{"compound": "Ho1 Ir1", "space_group": "Pm-3m", "method": "vdW-DF-cx", "cell length a [angstrom]": 3.367, "measured": "a = 3.383 Å (diffraction)"}
{"compound": "Li2 O6 Te1 W1", "space_group": "P21/c", "method": "SCAN", "cell length a [angstrom]": 5.375, "lattice parameter b [angstrom]": 12.936, "length of lattice vector c [angstrom]": 8.475, "β angle [deg]": 124.85}